rhombohedral AsCrF$_{6}$ (R$\bar{3}$, No. 148); DFT (r2SCAN); lowest Γ-point phonon frequency excluding acoustic modes (imaginary reported as negative) 113.1 cm-1
rhombohedral Zr$_{2}$CAs (R3m, No. 160); DFT-PBEsol; D(E) averaged from about 0.2 eV below to about 0.2 eV above E$_{F}$ 0.669 states/eV per atom; average Fermi velocity 3.550 10⁵ m/s; modulus of rigidity (Hill average) 64.72 GPa; Hill-averaged Young's modulus 172.2 GPa; C11 209.0 GPa; C12 139.9 GPa
ZrNb2ReS8 (No. 156), +0.8% (0001) biaxial strain; v2-sregTM; net magnetic moment μ 0.06 μB per atom
tetragonal YTaO$_{4}$ (I4$_{1}$/amd, No. 141); DFT-PBEsol; formation energy -3.22 eV atom⁻¹ [expt.: YTaO4 (M' monoclinic, P2/c): formation enthalpy -2067 kJ/mol (powder, 298 K, oxide melt solution calorimetry with literature oxide enthalpies)]
tetragonal Mg$_{2}$STe (I$\bar{4}$2d, No. 122), 1 GPa; DFT (r2SCAN); unit cell dimension a 6.026 Å; c 11.91 Å; density ρ 3.198 g/cm^3; average nearest-neighbor distance 2.532 Å; smallest first-neighbour distance of tellurium 2.761 Å; first-shell Te bond distance (max.) 2.761 Å
trigonal CuNiIn$_{3}$ (P3m1, No. 156); DFT (r2SCAN); ρ$_{ph}$(300 K) in the ab plane 6.239 μΩ-cm; ρ$_{ph}$(300 K) along c 8.938 μΩ-cm; electron-phonon coupling constant λ 0.185; electron mean free path at room temperature 23.97 nm
orthorhombic Y$_{2}$SiGe (Amm2, No. 38); DFT-PBEsol; D(E) averaged from about 0.4 eV below to about 0.4 eV above E$_{F}$ 0.521 states/eV per atom; highest Γ-point phonon frequency of the simulation cell 306.5 cm-1; E$_{mix}$ (ref. YSi and YGe, both Cmcm) 6.678 meV/atom
orthorhombic Rb$_{2}$K$_{3}$LiO$_{2}$Te (Pmm2, No. 25); DFT-PBEsol; formation energy -1.15 eV atom⁻¹
monoclinic CuBOSe (Cc, No. 9); hybrid DFT (HSE06); theoretical direct band gap 2.651 eV
TiSn2Se6 (C2/m), -3.6% uniaxial strain along [010], other dimensions held; r2SCAN+D3(BJ); D(E) averaged from about 0.2 eV below to about 0.2 eV above E$_{F}$ 0.168 states/eV per atom; strain energy 12.63 meV/atom; uniaxial tensile stress (negative in compression) -4.331 GPa
hexagonal CsICl$_{2}$ (P6$_{3}$/mmc, No. 194); PET-OMat-S (machine-learned potential); volume 55.6 Å³/atom [expt.: CsICl2 (R-3m): volume 35.27 Å³/atom (diffraction)]
tetragonal BaCu$_{2}$As$_{2}$ (P4/nmm, No. 129), under +2.4% shear between [001] and [100]; DFT (LDA); theoretical E$_{g}$ 0.00 eV
monoclinic CuHg$_{2}$GaTe$_{3}$S (Cm, No. 8), +3.6% (001) biaxial strain; PET-OMAD-S+D3(BJ) (machine-learned potential); volume 27.5 Å³/atom
monoclinic ZrMo$_{2}$O$_{8}$ (C2/c, No. 15), -2% axial strain in the [100] direction; DFT (r2SCAN); lowest Γ-point phonon frequency excluding acoustic modes (imaginary reported as negative) 67.97 cm-1; average ε$_{∞}$ 4.515; mean long-wavelength refractive index 2.125
tetragonal Pt$_{5}$AlSi (P4/mmm, No. 123); DFT-PBEsol; volume 14.9 Å³/atom
tetragonal NiB (I4$_{1}$/amd, No. 141); DFT (r2SCAN); formation energy -0.23 eV atom⁻¹ [expt.: NiB (orthorhombic, Cmcm): formation enthalpy -0.24 eV/atom (298 K)]
pyrochlore Sc$_{2}$Si$_{2}$O$_{7}$, 8 GPa; hybrid DFT (HSE06); lowest Γ-point phonon frequency excluding acoustic modes (imaginary reported as negative) 61.51 cm-1
orthorhombic Al$_{4}$AsBi$_{3}$ (Pmm2, No. 25); DFT-PBEsol; volume 29.4 Å³/atom
LuH2Br (R-3m); MACE-MPA-0+D3(BJ) (machine-learned potential); modulus of rigidity (Hill average) 29.06 GPa; Hill-averaged Young's modulus 70.94 GPa; C11 138.0 GPa; C12 31.43 GPa; C13 -0.58 GPa; C33 73.52 GPa
rhombohedral Ba$_{2}$AgCu (R3m, No. 160), -3% biaxial (11$\bar{2}$0) strain at constant perpendicular cell length; BEEF-vdW; D(E) averaged from about 0.2 eV below to about 0.2 eV above E$_{F}$ 0.734 states/eV per atom; average Fermi velocity 3.479 10⁵ m/s; strain energy 8.602 meV/atom; mean biaxial stress (tension positive) -1.171 GPa
tetragonal Mg$_{2}$Ni (I4/mcm, No. 140); BEEF-vdW (remark: without LO-TO splitting); top zone-centre optical mode 278 cm-1
monoclinic Ta$_{5}$NbC$_{3}$ (Cm, No. 8); AM05 (remark: doubtful: it includes the strain energy of another functional's geometry); E$_{mix}$ (ref. Nb$_{2}$C and Ta$_{2}$C, both P$\bar{3}$1m) -1.309 meV/atom
monoclinic Ca$_{2}$SnI$_{6}$ (C2/m, No. 12); optB86b-vdW; theoretical direct band gap 2.570 eV
tetragonal SrAgO$_{2}$ (P4/mmm, No. 123); DFT (r2SCAN); D(E) averaged from about 0.2 eV below to about 0.2 eV above E$_{F}$ 0.152 states/eV per atom; average Fermi velocity 8.434 10⁵ m/s; isotropically averaged Drude plasma energy 4.527 eV; intraband plasma energy for polarisation parallel to the basal plane 5.522 eV; intraband plasma energy for polarisation parallel to the c axis 0.692 eV; bulk resistivity × MFP, directional mean 21.53 10⁻¹⁶ Ω m²